HSE03 predicts that a sheet of BN (Fmm2) (2 layers) has a CBM depth below vacuum of 1.22 eV. Experimentally, BN (cubic, F-43m) has an electron affinity of -0.3 eV.
PET-OMat-S (machine-learned potential) gives WMoGeSi3 (Amm2) a formation energy from the elements of -0.29 eV per atom.
PET-OMat-S (machine-learned potential) predicts that Ga5PN2As2 (Cm) has an average volume per atom of 18.1 Å³ per atom.
RPBE gives Ni3RuSi8 (Pm-3m) an energy relative to the composition-weighted average of NiSi2 and RuSi2 in their Fm-3m forms of -50.85 meV/atom.
LDA gives a sheet of Mo2S3Te (P21/m) (1 layer) (remark: doubtful) a CBM depth below vacuum of 3.70 eV.
HSE06@PBE gives a Bi substitutional on S (Bi(S)) in a sheet of ordered AlSe0.5S0.5 (1 in 8) (remark: doubtful) a CBM depth below vacuum of 4.89 eV.
PBE gives Ag2CS3 (Cmc21) a Hill shear modulus of 8.91 GPa, a polycrystalline Young's modulus (Hill) of 23.98 GPa, a highest zone-center phonon frequency of the computed cell of 897.3 cm^-1, an isotropic Poisson ratio (VRH) of 0.346, an isotropic aggregate V_P of 2.933 km/s and an isotropic aggregate V_S of 1.425 km/s.
rev-vdW-DF2 gives ordered GeSe0.5Te0.5 (P21/m) a unit-cell edge length a of 4.273 angstrom, a b lattice parameter of 4.093 angstrom, a c of 11.80 angstrom, a theoretical density of 5.705 g/cm^3, a mean nearest-neighbor separation of 2.685 angstrom and a lattice angle β of the conventional cell of 97.26 deg.
r2SCAN gives a Li substitutional on Au (Li(Au)) in Nb3Au (Pm-3n) (1 in 8) a N(E) within ~0.4 eV of E_F of 1.079 states/eV per atom.
r2SCAN gives a (100)-oriented surface of HfSiTe (hafnium silicon telluride) (P4/nmm) (5.5 Å film) a CBM depth below vacuum of 4.40 eV.
PBE0 gives a neutral Al-on-Sc antisite in ScAlN2 (R-3m) (28-atom cell) a calculated widest band gap in the vicinity of the Fermi level of 3.044 eV and a calculated gap between the highest occupied and lowest unoccupied levels of 3.044 eV.
PET-MAD-S 1.6 (machine-learned potential) gives a (010)-oriented surface of ordered Cs0.2K0.8 (C2/m) (14.7 Å film) an E_surf of 0.10 J/m^2.
PET-OMAD-S+D3(BJ) (machine-learned potential) predicts that BiSbSe2Te (C2/m) has a bulk elastic modulus of 47 GPa. As measured, BiSbSe2Te (alloy, R-3m) has a bulk modulus of 46.5 GPa (high-pressure X-ray diffraction).
PBE predicts that a neutral Cd-on-Ga antisite (Cd(Ga)) (site 2 of 2) in defect chalcopyrite cadmium gallium selenide (I-4) (35-atom cell) has a calculated widest band gap in the vicinity of the Fermi level of 1.301 eV and a calculated gap between the highest occupied and lowest unoccupied levels of 0.000 eV. In the lab, undoped CdGa2Se4 (defect chalcopyrite, I-4) shows a band gap of 2.43 eV (298 K).
PBE gives a neutral Ni vacancy (V(Ni)) (site 1 of 2) in CoNi3Si8 (Cmmm) (24-atom cell) a N(E) within ~0.4 eV of E_F of 0.296 states/eV per atom.
LAK predicts that AlGaIn2O6 (R3) (remark: doubtful: it includes the strain energy of another functional's geometry) has a formation energy from the elements of -2.32 eV per atom.
PBEsol gives a (010)-oriented surface of ordered W0.5Mo0.5 (Cmmm) (4.5 Å film) an electron work function of 4.56 eV.
PBEsol predicts that an As substitutional on Sb (As(Sb)) in aurostibite (gold diantimonide) (1 in 16) has a ΔE_sub of 0.22 eV.
PBE predicts that a (010)-oriented surface of ordered Hf0.5Zr0.5Si (Pmc21) (10.6 Å film) has a mean nearest-neighbor separation of 2.574 angstrom, a z_max − z_min of the slab's atomic positions of 9.517 angstrom and a minimum nearest-neighbour distance of 2.424 angstrom.
HSE06 predicts that an ultrathin sheet of WS3 (tungsten trisulfide) (P4/ncc) (3 layers) has a CBM depth below vacuum of 4.62 eV.
LDA predicts that ZnNi2O4 (Fd-3m) has a formation energy from the elements of -1.34 eV per atom.
PET-MAD-S 1.6 (machine-learned potential) gives Ta2VN3 (P-6) a bulk elastic modulus of 263 GPa.
PBE predicts that a (110)-oriented surface of NaCl (sodium chloride) (11.9 Å film) has a CBM depth below vacuum of 1.97 eV. Experimentally, NaCl (Fm-3m) has an electron affinity of 0.5 eV (single crystal, from Ag vacuum threshold minus Ag contact barrier, internal photoemission threshold).
PBEsol gives a (010) film of CdHgZnTe3 (about 9 Å thick ({100} on the underlying tetragonal axes), with S for the outermost Te) an ionization potential of 5.55 eV.